Computed values

Compound; Symmetry; Case; Theory; Cell volume per atom [Å³/atom]; measured
Si2GeO6; C2; -; PBEsol; 13.1; -
SnO2 (tin(IV) oxide); P6222; under 6 GPa pressure; PBE; 19.5; SnO2 (P42/mnm) at ambient pressure: volume = 11.92 Å³/atom (diffraction)
Cl5Li2P; I4/m; -; SevenNet-l3i5 (machine-learned potential); 21.8; -
ZrTi3Si4; Cc; -; PET-MAD-S 1.6 (machine-learned potential); 15.6; -
half-Heusler ScPdSb; F-43m; +0.75% biaxial strain in the (110) plane; PBE; 22.1; -
ordered In0.5Al0.5Sb; P-4m2; +1% [100] uniaxial strain; PBEsol; 32.0; -
WN (tungsten mononitride); P63mc; -; PBE; 11.9; WN (P-6m2): volume = 10.23 Å³/atom (diffraction)
CoNiPdRu; Pmmm; -; PBE; 13.0; -
Al2InN3; Cm; biaxial ε∥ = +1.2%, (010) plane; MACE-MPA-0 (machine-learned potential); 12.4; -
CuKN2V; P-4m2; +2% [110] uniaxial strain; SevenNet-0 (machine-learned potential); 15.5; -
LaO4RbTi; I4mm; -; CHGNet 0.3.0 (machine-learned potential); 17.2; -
O8Ti3V; Cmmm; biaxial ε∥ = +1.2%, (001) plane; PBEsol; 10.4; -
NaF (sodium fluoride); F-43m; -; optB88-vdW; 16.9; NaF (Fm-3m): volume = 12.44 Å³/atom (303 K, diffraction)
MoRu; P4/mmm; -; PBEsol; 14.3; -
AgCd; P-6m2; -; PBEsol; 18.0; AgCd (Pm-3m): volume = 18.46 Å³/atom (diffraction)
AuO6ScSn2; Pmm2; -; PET-MAD-S 1.6 (machine-learned potential); 13.4; -
C4GeSi4Sn; Imm2; biaxial ε∥ = +1%, (001) plane; GFN1-xTB (tight binding); 13.4; -
omega-phase titanium; -; -; GFN1-xTB (tight binding); 18.3; Ti (P63/mmc): volume = 17.66 Å³/atom (diffraction)
LuO8Ta2Y; P2; -; SCAN; 12.0; -
hcp lanthanum metal; P63/mmc; biaxial ε∥ = +3%, (0001) plane; PET-OMat-S (machine-learned potential); 39.0; unstrained La (Fm-3m): volume = 37.30 Å³/atom (diffraction)
Li2MgIn; Fm-3m; -; PET-MAD-S 1.6 (machine-learned potential); 18.5; -
Na3AsS3; R3c; -; LDA; 20.4; Na3AsS3 (P213): volume = 22.45 Å³/atom (diffraction)
zinc-blende gallium monophosphide; F-43m; -; PBE; 20.8; volume = 20.24 Å³/atom (diffraction)
wurtzite magnesium monoxide; P63mc; -; PW91; 12.3; MgO (Fm-3m): volume = 9.35 Å³/atom (300 K, diffraction)